HgBeGe2P4 (I-4, No. 82); DFT-HSE06; calculated band gap Eg 1.6 eV
VHf15O32 (Cm, No. 8); DFT-r2SCAN; density 11.30 g/cm³; decomposition energy ΔEd (compound minus competing phases) 136 meV/atom; cohesive energy of the solid 7.57 eV/atom
GaSc6Si2 (Immm, No. 71); DFT-r2SCAN; G-modulus 53 GPa; Young's modulus (Y) 130 GPa
monoclinic VLaO4; DFT-r2SCAN; compression modulus 105 GPa; vs experimental value: bulk modulus = 99 GPa (equation of state)
SnHgAg2Te4 (I-42m, No. 121); r2SCAN+rVV10 (remark: with most of the surface rearranged); particle elongation (Gibbs–Wulff construction) 1; equilibrium crystal shape (ECS) flatness 1.139; relative area of the most exposed facet family in the Wulff construction 49 %; ⟨γ⟩_Wulff 0.36 J m⁻²; formation energy of a 5 nm nanoparticle -0.044 eV/atom; sphericity of the equilibrium crystal shape 0.93
HfCuAl (Amm2); DFT-r2SCAN; density 9.43 g/cm³; decomposition energy ΔEd (compound minus competing phases) 59 meV/atom; cohesive energy of the solid 5.03 eV/atom; DOS at the Fermi level 0.55 per eV per atom
Zn2CaF6 (Pnma, No. 62); DFT-r2SCAN; net spin moment 0.0 μB per atom
Y2C2S (C2/c, No. 15), interstitial He; DFT-r2SCAN; E_bind (single He interstitial) -1.73 eV; relaxation volume Ω_rel of an interstitial helium atom 7.4 Å^3; total magnetic moment of the cell with one extra He atom relative to the pristine cell 0.00 μ_B
InTb3S (Pnma, No. 62); r2SCAN+rVV10; density 7.82 g/cm³; decomposition energy ΔEd (compound minus competing phases) 44 meV/atom; DOS at the Fermi level 0.54 per eV per atom
ordered Mg0.25Cd0.75S (P-43m, No. 215); DFT-HSE06; calculated Eg (direct) 2.66 eV; calculated band-gap energy (incl. SOC) 2.63 eV
Sc3GeSe2 (Fddd, No. 70); r2SCAN+rVV10; density 4.94 g/cm³; decomposition energy ΔEd (compound minus competing phases) -19 meV/atom; cohesive energy of the solid 5.31 eV/atom; DOS at the Fermi level 0.32 per eV per atom
A15 Mo3Ge (Pm-3n), (100) surface; the study of adsorption in HSE06+D4 (starting from r2SCAN's structures); energy of adsorption of CO from the D4-corrected HSE06 hybrid functional -2.11 eV
Zn2PtGd (Cmcm, No. 63); DFT-r2SCAN; maximum on-site magnetic moment 7.08 μ_B; μ_0M_s 1.16 T; absolute DOS spin polarization at EF 14 %; min(E_non-FM) − EFM 5 meV per magnetic atom
defect chalcopyrite Ga2CdS4; DFT-r2SCAN; high-frequency dielectric constant ε∞ (r2SCAN) 5.32; vs experimental value: electronic permittivity = 6.2 (along c, 300 K)
Ge3AsTe6 (P21/m, No. 11); r2SCAN+rVV10; calculated band gap Eg 0.0 eV
MgSnF4 (C2); rev-vdW-DF2; net spin moment 0.0 μB per atom
MnAs2O6 (P-31m, No. 162), (10-12) surface plane; r2SCAN+U; surface formation energy 0.9 J m⁻²
Ru3FeCe2 (R-3m, No. 166); r2SCAN+rVV10; heat of formation -0.3 eV/atom
Cu3Hf3N (Fd-3m, No. 227); DFT-HSE06; calculated band gap Eg 0.0 eV
CuAg2SbS4 (I-4, No. 82); DFT-HSE06; calculated Eg (direct) 1.10 eV; calculated band-gap energy (incl. SOC) 1.09 eV; density 4.82 g/cm³; decomposition energy ΔEd (compound minus competing phases) 4 meV/atom
CuBiOSe (P4/nmm, No. 129); DFT-r2SCAN; heat of formation -0.7 eV/atom
ErPt7 (Fm-3m), (111) surface; DFT-r2SCAN; surface formation energy 1.6 J m⁻²
V2Bi24O41 (P222, No. 16), Li on the Bi site; r2SCAN, against HSE06's band edges; depth of the deepest CTL from the closest band edge 0.69 eV; peak emission energy Eem of the defect 1.35 eV; classical capture barrier 0.56 eV
LiErW2O8 (P2/c); DFT-HSE06 (remark: 4f levels left out); calculated band gap Eg 5.1 eV
Y3ZrO (Pm-3m), (100) surface; r2SCAN+rVV10; surface formation energy 1.3 J m⁻²
Fe7Mn (I4/mmm, No. 139), interstitial C; DFT-r2SCAN; E_bind (single C interstitial) -0.25 eV; relaxation volume Ω_rel of an interstitial carbon atom 2.7 Å^3; total magnetic moment of the cell with one extra C atom relative to the pristine cell -2.38 μ_B
PtMg2Sc (Cmcm, No. 63); DFT-r2SCAN; G-modulus 30 GPa; Young's modulus (Y) 80 GPa
Zn3Ni12Cr (P4/mmm, No. 123), (100) surface plane; DFT-r2SCAN; surface formation energy 2.3 J m⁻²
Ru3Co3Y2B4 (P2/m, No. 10), (010) surface plane; learned potential, on a structure that it relaxed and DFT didn't; hydrogen adsorption energy predicted by a machine-learning interatomic potential on a structure optimised by the potential rather than by DFT -0.80 eV
Pd7Se4 (P21212), (120) surface, slab: large; DFT-r2SCAN; CO adsorption energy using the regularized-restored SCAN (r²SCAN) functional -1.347 eV
Be2Sr3O5 (P21/c, No. 14); r2SCAN+rVV10; heat of formation -3.0 eV/atom
V7In8MnO32 (Fmm2, No. 42); DFT-r2SCAN; heat of formation -2.2 eV/atom